* SrAuAg2 in R3m: DFT-HSE06 calculated band gap 0.00 eV
* ScNbO4 in C2/m, (110) surface, 3.7 Å film: HISS+SOC calculated band gap 6.48 eV; vs experiment: bulk ScNbO4 (monoclinic wolframite-type, P2/c): band gap = 4.8 eV (powder, UV-vis diffuse reflectance)
* IrSbP in P21/c: DFT-HSE06 calculated band gap 1.43 eV
* O4STe in Ima2, no. 46: DFT-HSE06 calculated band gap 4.36 eV
* cesium lanthanum telluride (CsLaTe2) in R3m, no. 160, (11-20) slab, 9.3 Å slab: DFT-HSE06 calculated band gap 2.47 eV
* intermetallic Li2CuSn2, (001)-oriented film, ca. 10 Å thick, outermost lithium exchanged for indium: HISS calculated band gap 0.00 eV
* intermetallic La4YIn5(110) surface in P4/mmm, no. 123, 10.8 Å slab: DFT-PBEsol calculated band gap 0.00 eV
* intermetallic SmZn2Al2(100) surface in I4/mmm, no. 139, 4.1 Å slab: DFT-PBEsol (remark: not the ground state) calculated band gap 0.00 eV
* BaSrNCl in R3m, (11-20) surface, 7.9 Å film: DFT-HSE06 calculated band gap 1.59 eV
* CsS2SeTi(110) surface in P-1, no. 2, 3.4 Å slab: DFT-PBEsol (remark: doubtful: the gap is so narrow that the bands may be crossed or inverted) calculated band gap 0.04 eV
* BaBePH in P3m1, (11-20) surface, 6.0 Å film: DFT-HSE06 calculated band gap 1.81 eV
* RhCu5 in R32: DFT-r2SCAN calculated band gap 0.00 eV